Computed values

Mn3SSe2 (C2/m) by DFT (PBEsol) -> hole mass (harmonic mean over directions) 0.229 m_e, largest spin moment on one atom 4.072 μB
MgY2Te4 (P-6m2), +2% biaxial strain in the (0001) plane by DFT (PBE) -> hole mass (harmonic mean over directions) 0.777 m_e, energy relative to the unstrained cell 5.545 meV/atom, mean in-plane stress, positive in tension 1.062 GPa
HfO8Si2Sn (I-4m2) by DFT (PBEsol) -> hole mass (harmonic mean over directions) 2.289 m_e
Br2Cl3F3 (Cm), +0.75% biaxial strain parallel to (001) by DFT-LDA (remark: doubtful: it relaxed to a cell whose proportions differ from the given one's by over 8%) -> hole mass (harmonic mean over directions) 1.836 m_e, energy relative to the unstrained cell 0.137 meV/atom, mean in-plane stress, positive in tension 0.139 GPa
O6PbSrZr2 (P4/mmm), using the SrCaZr2O6 cell parameters by r2SCAN meta-GGA (remark: doubtful) -> hole mass (harmonic mean over directions) 1.485 m_e
spinel manganese thiochromite (Fd-3m) by r²SCAN+rVV10 (remark: not the ground state) -> hole mass (harmonic mean over directions) 1.021 m_e, largest spin moment on one atom 4.129 μB; vs expt.: ordered moment = 4.7 μB (powder, for Mn, 4.2 K, neutron diffraction)
SSeSn, nanosheet, ε_biax = +0.8% in plane by DFT (PBEsol) -> hole mass (harmonic mean over directions) 0.359 m_e, energy relative to the unstrained cell 1.101 meV/atom, mean in-plane stress, positive in tension 0.668 N/m
silver nitrate (AgNO3) (R-3c), using the NaNO3 cell parameters by DFT (PBE) -> hole mass (harmonic mean over directions) 2.296 m_e
O5WZr (I4mm) by revPBE (remark: doubtful) -> hole mass (harmonic mean over directions) 1.635 m_e
Al4AsP3 (Amm2), -1% biaxial strain parallel to (001) by DFT-LDA -> hole mass (harmonic mean over directions) 0.291 m_e
antimony pentoxide (Sb2O5) (P21/c), ε_biax = +1.6% in the (100) plane, all other strains zero by r2SCAN meta-GGA (remark: doubtful) -> hole mass (harmonic mean over directions) 1.262 m_e
Cs2PbSnCl6 (P4/mmm), +1.5% shear strain between [110] and [001] by DFT (PBE) -> hole mass (harmonic mean over directions) 0.161 m_e, energy relative to the unstrained cell 0.134 meV/atom, shear stress 0.083 GPa
AlB7N8 (Fmm2), under 2 GPa by GFN1-xTB (tight binding) (remark: doubtful) -> hole mass (harmonic mean over directions) 1.024 m_e
6H-zinc selenide (P63mc), uniaxial [1-100] strain of -1.5% by RPBE -> hole mass (harmonic mean over directions) 0.285 m_e; vs expt.: unstrained ZnSe (F-43m): hole mass = 0.6 m_e (density-of-states)
Nb2O9Pb3Sn (Cm) by DFT (PBEsol) -> hole mass (harmonic mean over directions) 1.854 m_e
CdPb3Se4 (C2/m), +3% biaxial strain parallel to (100) by DFT (PBE) (remark: doubtful) -> hole mass (harmonic mean over directions) 0.276 m_e